First-principles data

According to HSE12, VNbCSn (11-20) in P-6m2, no. 187 (4.7 Å film) (remark: doubtful: it includes the strain energy of another functional's geometry) has a surface energy σ of 2.01 J/m^2. According to HSE06 hybrid DFT, LuTlPo2 (11-20) in R-3m, no. 166 (4.4 Å film) has a conduction band minimum below the vacuum level of 3.23 eV. At the HSE06 hybrid DFT level, a neutral Zn vacancy in Ni3ZnSi2 in P6/mmm, no. 191 (36-atom cell) shows a density of states N(E) averaged over approximately E_F ± 0.4 eV of 0.345 states/eV per atom. According to DFT-LDA, FeHgO in C2/m, no. 12 has a density of states N(E) averaged over approximately E_F ± 0.2 eV of 0.733 states/eV per atom, a spin polarisation near the Fermi level of -33.76 % and a maximum spin magnetic moment on a single atom of 2.449 μ_B. According to r2SCAN meta-GGA, a neutral In vacancy (site 2 of 2) in Au2In2BiSb in P-4m2 (24-atom cell, from the pure elements) has a formation enthalpy of 0.99 eV. At the HSE06 hybrid DFT level, wolframite-type MgMoO4 shows a theoretical largest E_g near the Fermi energy of 3.962 eV and a theoretical energy separation between the highest filled and lowest empty states of 3.962 eV. Experiment gives MgMoO4 (C2/m) an optical gap of 4.97 eV (the energy at which the edge's Urbach tails converge, from 100 to 500 K, by optical absorption, on a single crystal). At the r2SCAN-L level, N at the B position in CrB4 in Immm, no. 71 (1 in 24) (remark: doubtful: it includes the strain energy of another functional's geometry) shows an energy of substitution of 2.37 eV. At the r2SCAN meta-GGA level, a neutral Si vacancy (site 4 of 8) in Zr3Ti4NiSi8 in Pm, no. 6 (32-atom cell) shows a mean outward NN displacement Δr around the defect of -0.001 Å and a max. displacement of host atoms of 0.148 Å.